Calculated properties

crystal  space group  measured  theory  remark  result
SnS₆  P-1  -  the RPA on formation and cohesion (on r2SCAN's orbitals)  from white Sn  formation energy by the RPA -0.20 eV per atom
Cu₃VO₄  I-42m  -  the RPA on formation and cohesion (on r2SCAN's orbitals)  -  formation energy by the RPA -1.27 eV per atom
Li₂HfO₃  C2/c  formation enthalpy -1774 kJ/mol (monoclinic, 298 K)  the RPA on formation and cohesion (on r2SCAN's orbitals)  -  formation energy by the RPA -3.02 eV per atom; cohesive energy by the RPA 5.79 eV per atom
SrI₂  P-3m1  SrI2 (Pbca): formation enthalpy -561.49 kJ/mol (single crystal, 298.15 K, solution calorimetry), cohesive energy 225.5 kcal/mol, or 3.26 eV per atom (experimental atomization energy per formula unit)  the RPA on formation and cohesion (on r2SCAN's orbitals)  -  formation energy by the RPA -1.97 eV per atom; cohesive energy by the RPA 3.26 eV per atom
Sr₂LaTaO₆  Pc  -  the RPA on formation and cohesion (on r2SCAN's orbitals)  -  formation energy by the RPA -3.35 eV per atom
Mg₂Al₂C₂S  R-3m  -  the RPA on formation and cohesion (on r2SCAN's orbitals)  -  formation energy by the RPA -0.65 eV per atom; cohesive energy by the RPA 4.38 eV per atom
cubic CoSe₂  -  formation enthalpy -92.5 kJ/mol (298.15 K, from cell measurements at 343 to 431 K, electrochemical cell)  the RPA on formation and cohesion (on r2SCAN's orbitals)  from ferromagnetic hcp Co  formation energy by the RPA -0.31 eV per atom
B₄C  Cm  B4C (R-3m): formation enthalpy -71 kJ/mol (298 K); B4C (rhombohedral, R-3m): cohesive energy 6.36 eV per atom (atomization energy from thermochemical data at 298 K)  the RPA on formation and cohesion (on r2SCAN's orbitals)  -  formation energy by the RPA -0.14 eV per atom; cohesive energy by the RPA 6.04 eV per atom
FeSe2  Pa-3  FeSe2 (Pnnm): formation enthalpy -109 kJ/mol (give or take 0.052, at 298 K)  the RPA on formation and cohesion (on r2SCAN's orbitals)  -  formation energy by the RPA -0.41 eV per atom; cohesive energy by the RPA 3.40 eV per atom
NaCl-type SnSe  -  SnSe (Pnma): formation enthalpy -92 kJ/mol (298 K)  the RPA on formation and cohesion (on r2SCAN's orbitals)  from white Sn  formation energy by the RPA -0.45 eV per atom
CuS₂  P2/m  -  the RPA on formation and cohesion (on r2SCAN's orbitals)  -  formation energy by the RPA -0.12 eV per atom; cohesive energy by the RPA 3.03 eV per atom
SrIrAs  I41md  -  the RPA on formation and cohesion (on r2SCAN's orbitals)  from grey As  formation energy by the RPA -0.74 eV per atom
Pd₄In₃Ge  Im-3m  -  the RPA on formation and cohesion (on r2SCAN's orbitals)  from fcc In  formation energy by the RPA -0.48 eV per atom
SiO₂  I-42d  SiO2 (low quartz (α), P3121): formation enthalpy -910.7 kJ/mol, or -3.1463 eV/atom (298 K); SiO2 (phase not stated): cohesive energy 1864.9 kJ/mol (298 K)  the RPA on formation and cohesion (on r2SCAN's orbitals)  -  formation energy by the RPA -3.04 eV per atom; cohesive energy by the RPA 6.17 eV per atom
Si₄ON₅H  Cm  -  the RPA on formation and cohesion (on r2SCAN's orbitals)  -  formation energy by the RPA -1.35 eV per atom; cohesive energy by the RPA 5.57 eV per atom
YMgCu4  F-43m  -  the RPA on formation and cohesion (on r2SCAN's orbitals)  -  formation energy by the RPA -0.23 eV per atom; cohesive energy by the RPA 3.34 eV per atom
YCu₄In  F-43m  -  the RPA on formation and cohesion (on r2SCAN's orbitals)  from fcc In  formation energy by the RPA -0.33 eV per atom
Mn₂CoZn  P4/mmm  -  the RPA on formation and cohesion (on r2SCAN's orbitals)  from α-Mn and ferromagnetic hcp Co  formation energy by the RPA -0.11 eV per atom
beta-MgMoO₄  C2/m  formation enthalpy -329.9 kcal/mol (298 K)  the RPA on formation and cohesion (on r2SCAN's orbitals)  -  formation energy by the RPA -2.38 eV per atom; cohesive energy by the RPA 5.30 eV per atom
paraelectric BaAl₂O₄  -  BaAl2O4 (P63): formation enthalpy -2326 kJ/mol  the RPA on formation and cohesion (on r2SCAN's orbitals)  -  formation energy by the RPA -3.39 eV per atom; cohesive energy by the RPA 5.97 eV per atom
SrSiN₂  I-42d  -  the RPA on formation and cohesion (on r2SCAN's orbitals)  -  formation energy by the RPA -1.26 eV per atom; cohesive energy by the RPA 5.14 eV per atom
CdSiN₂  I-42d  -  the RPA on formation and cohesion (on r2SCAN's orbitals)  -  formation energy by the RPA -0.66 eV per atom; cohesive energy by the RPA 4.41 eV per atom
LaYRhAl4Si2  I4mm  -  the RPA on formation and cohesion (on r2SCAN's orbitals)  -  formation energy by the RPA -0.74 eV per atom
TiMoP₂  Imm2  -  the RPA on formation and cohesion (on r2SCAN's orbitals)  from hcp Ti  formation energy by the RPA -0.93 eV per atom
ScIrSi  Pnma  -  the RPA on formation and cohesion (on r2SCAN's orbitals)  -  formation energy by the RPA -1.14 eV per atom; cohesive energy by the RPA 6.36 eV per atom
LaIr₂Al₃  Cmcm  -  the RPA on formation and cohesion (on r2SCAN's orbitals)  -  formation energy by the RPA -0.85 eV per atom
Si₂O₃S  P2₁  -  the RPA on formation and cohesion (on r2SCAN's orbitals)  -  formation energy by the RPA -2.41 eV per atom; cohesive energy by the RPA 5.58 eV per atom
Sb2O5  C2/c  formation enthalpy -232 kcal/mol (298 K), cohesive energy 4.2 eV per atom  the RPA on formation and cohesion (on r2SCAN's orbitals)  -  formation energy by the RPA -1.42 eV per atom; cohesive energy by the RPA 3.96 eV per atom
Ca₂(BO₃)F  Pnma  -  the RPA on formation and cohesion (on r2SCAN's orbitals)  -  formation energy by the RPA -3.40 eV per atom; cohesive energy by the RPA 5.79 eV per atom
MgAl₂S₄  Fd-3m  -  the RPA on formation and cohesion (on r2SCAN's orbitals)  -  formation energy by the RPA -1.49 eV per atom; cohesive energy by the RPA 4.16 eV per atom
A-type La₂O₃  -  formation enthalpy -1793.7 kJ/mol, or -3.7181 eV/atom (A-type, 298 K)  the RPA on formation and cohesion (on r2SCAN's orbitals)  -  formation energy by the RPA -3.60 eV per atom
BeCN₂  Pbcm  -  the RPA on formation and cohesion (on r2SCAN's orbitals)  -  formation energy by the RPA -0.50 eV per atom; cohesive energy by the RPA 5.46 eV per atom